First-principles data

PBEsol run on PbAg2Cl4 in C2/m, no. 12 finished: speed of sound (shear waves, polycrystal) = 1.122 km s⁻¹, θD^el = 126.2 K
r2SCAN+SOC run on AlRuTi4C2 in P-6m2, no. 187 finished: formation energy per atom = -0.75 eV atom⁻¹
SCAN+rVV10 run on HfO2 in Pca21, -2% biaxial strain in the (100) plane finished: mean atomic volume = 10.5 Å3/atom [experimental value: unstrained HfO2 (P21/c): volume 11.53 Å³/atom (diffraction)]
PBEsol+D3(BJ) run on LuCaNaH6 in P-6, no. 174, under 10 GPa (remark: without LO-TO splitting) finished: top zone-centre optical mode = 1425 cm⁻¹
r2SCAN-L run on BiAu4In4Sb3 in P-43m, no. 215 (remark: doubtful) finished: density of states within about 0.4 eV of the Fermi energy = 0.562 states/eV per atom
r2SCAN run on B2 RuTi finished: density of states within about 0.2 eV of the Fermi energy = 0.232 states/eV per atom, average Fermi velocity = 6.942 10⁵ m/s
HSE06 run on V3Ag2 in I4/mmm finished: formation energy per atom = 0.17 eV atom⁻¹
PBEsol run on Ga4Sr in Fmmm, no. 69 (remark: doubtful) finished: density of states within about 0.4 eV of the Fermi energy = 0.222 states/eV per atom